BaMgBiF (P4/nmm): theory against experiment

Band gap. Calculations give 0.97 eV with DFT-PBEsol, 2.03 eV with TASK, 1.12 eV with PBEsol+D3, 1.50 eV with DFT-HSE06, 1.86 eV with DD-r2SCANH, 1.35 eV with r2SCAN+rVV10, 2.23 eV with PBE0, 0.93 eV with TM, 2.21 eV with PBEsol0, 1.15 eV with AM05, 1.00 eV with DFT (LDA), 1.27 eV with BLYP, 1.00 eV with MS2 and 1.38 eV with DFT-r2SCAN. Experiment gives 0.9 eV (LaOAgS-type (1111) tetragonal, powder, diffuse reflectance).

Lattice constant a. Calculations give 4.646 Å with DFT-HSE06 and 4.667 Å with DFT-r2SCAN. Experiment gives 4.636 Å (LaOAgS-type (1111) tetragonal, 293 K, powder XRD).

Lattice constant c. Calculations give 9.882 Å with DFT-r2SCAN and 9.971 Å with DFT-HSE06. Measurements give 9.86 Å (LaOAgS-type (1111) tetragonal, 293 K, powder XRD).